DFT results

Q: What does SCAN+rVV10 give for the (101) surface of W2Co in I4/mcm (9.2 Å film)?
A: The calculated band gap Eg is 0.00 eV.

Task: estimate the PBEsol+SOC result for the Co-Ag compound Co3Ag in Pmmn, No. 59.
Answer: calculated band gap Eg 0.00 eV

Q: What does LAK give for Cs2LaBiSe4 in P2/m?
A: The calculated band gap Eg is 2.13 eV.

Task: estimate the DFT-PBEsol result for the La-Y-Al-Ga compound La2Y2AlGa3 in P-4m2, No. 115.
Answer: calculated band gap Eg 0.00 eV

Task: estimate the hybrid DFT (HSE06) result for the (1 1 0) surface plane of Zr-Ti-Zn compound Zr4TiZn5 in P4/mmm, No. 123 (9.2 Å thick).
Answer: calculated band gap Eg 0.00 eV

Q: What does hybrid DFT (HSE06) give for barium strontium bismuth oxide (BaSrBi2O5) in Pnma, No. 62?
A: The calculated band gap Eg is 3.32 eV.

Experimentally, bulk AgCd2GaSe4 (phase not stated) has a band gap of 1.7 eV (293 K, approximate value).
Task: estimate the PBEsol+D3(BJ) result for the (0 1 0) surface plane of silver cadmium gallium selenide (AgCd2GaSe4) in Cm, No. 8 (6.3 Å thick).
Answer: calculated band gap Eg 1.32 eV

Task: estimate the HSE03 result for the (001) surface of ScHfAg in Pnma (18.1 Å film).
Answer: calculated band gap Eg 0.00 eV

Q: What does HSE12s give for the (110) surface of Zr4CoAg in P4/mmm (6.8 Å film)?
A: The calculated band gap Eg is 0.00 eV.

Task: estimate the HISS result for the Co-Pt compound Co2Pt in I4/mmm, No. 139.
Answer: calculated band gap Eg 0.00 eV

Task: estimate the HSEsol result for the Co-Al-Ga compound Co2AlGa in Fm-3m, No. 225.
Answer: calculated band gap Eg 0.00 eV

Experimentally, Al2O3 (phase not stated) has a band gap of 8.8 eV (approximate).
Q: What does DFT (r2SCAN) give for Al2O3 in Cmc21?
A: The calculated band gap Eg is 4.96 eV.

Q: What does hybrid DFT (HSE06) give for the (001) surface of SrMg2Ag in Cmcm (16.9 Å film)?
A: The calculated band gap Eg is 0.00 eV.

Task: estimate the HSEsol result for lanthanum copper selenide (La6CuSe5) in C2/m, No. 12.
Answer: calculated band gap Eg 0.00 eV

Q: What does HISS give for the (0 1 0) surface plane of Ba3SiI2 in Fddd, No. 70 (6.9 Å thick)?
A: The calculated band gap Eg is 0.96 eV.

Task: estimate the HISS result for the (1 0 0) surface plane of indium aluminum selenide (InAlSe2) in P-1, No. 2 (4.9 Å thick).
Answer: calculated band gap Eg 2.21 eV

Task: estimate the HSE12+SOC result for the (1 1 0) surface plane of Rh-Ni-Ga compound Rh2NiGa3 in P4/mmm, No. 123 (8.5 Å thick).
Answer: calculated band gap Eg 0.00 eV

Task: estimate the DFT-PBEsol result for potassium thallium bromide (K2TlBr3) in Immm, No. 71.
Answer: calculated band gap Eg 3.47 eV

Experimentally, bulk Nb5Se4 (I4/m) has a band gap of 0 eV (a metal, no gap).
Q: What does DFT-PBEsol give for the (1 1 0) surface plane of niobium selenide (Nb5Se4) in I4/m, No. 87 (13.9 Å thick)?
A: The calculated band gap Eg is 0.00 eV.

Experimentally, bulk LaSO (Cmce) has a band gap of 2.56 eV (powder, diffuse reflectance).
Task: estimate the DFT (LDA) result for the (1 1 0) surface plane of LaSO in Cmce, No. 64 (10.7 Å thick).
Answer: calculated band gap Eg 1.73 eV

Q: What does DFT-PBEsol give for the Sc-Ru-Ni compound Sc3Ru2Ni in P4/mmm, No. 123?
A: The calculated band gap Eg is 0.00 eV.

As measured, bulk CeCoGe3 (BaNiSn3 type, I4mm) has a band gap of 0 eV (a metal, no gap).
Task: estimate the DFT-PBEsol result for the (1 0 0) surface plane of cerium cobalt germanide (CeCoGe3) in I4mm, No. 107 (6.4 Å thick).
Answer: calculated band gap Eg 0.00 eV

Q: What does AM05 give for the W-Mo compound WMo in Amm2, No. 38?
A: The calculated band gap Eg is 0.00 eV.

Task: estimate the hybrid DFT (HSE06) result for the (010) surface of K3Na2I5 in Immm (13.7 Å film).
Answer: calculated band gap Eg 4.79 eV

Task: estimate the hybrid DFT (HSE06) result for the Ru-Rh compound RuRh4 in R-3m, No. 166.
Answer: calculated band gap Eg 0.00 eV

When SiP2 (Pnma) is measured, the optical gap is 2.06 eV (5.5 K, A-exciton photoluminescence).
Task: estimate the EV93 result for orthorhombic SiP2 in Pnma.
Answer: calculated band gap Eg 1.53 eV

Q: What does TM give for a film with its surfaces parallel to the (100) planes of Sr-Pd-Bi compound Sr2Pd2Bi3 (roughly 11 angstroms thick, using the ordered phase's crystallographic axes, outermost bismuth atoms replaced by antimony)?
A: The calculated band gap Eg is 0.00 eV.

Q: What does SCAN give for lutetium scandium germanide (LuScGe2) in Pm, No. 6?
A: The calculated band gap Eg is 0.00 eV.

Q: What does hybrid DFT (HSE06) give for the (1 0 1) surface plane of Pt-Zn-Ga compound Pt5Zn4Ga in P4/mmm, No. 123 (8.4 Å thick)?
A: The calculated band gap Eg is 0.00 eV.

Q: What does DFT (LDA) give for Zr2HfS2Te4 in Cm, No. 8?
A: The calculated band gap Eg is 0.00 eV.

Task: estimate the DFT-PBEsol result for the Ni-Cu-In compound Ni2Cu2In3 in Fmm2, No. 42.
Answer: calculated band gap Eg 0.00 eV

Task: estimate the B3LYP result for Lu3YS4Te2 in C2, No. 5.
Answer: calculated band gap Eg 2.90 eV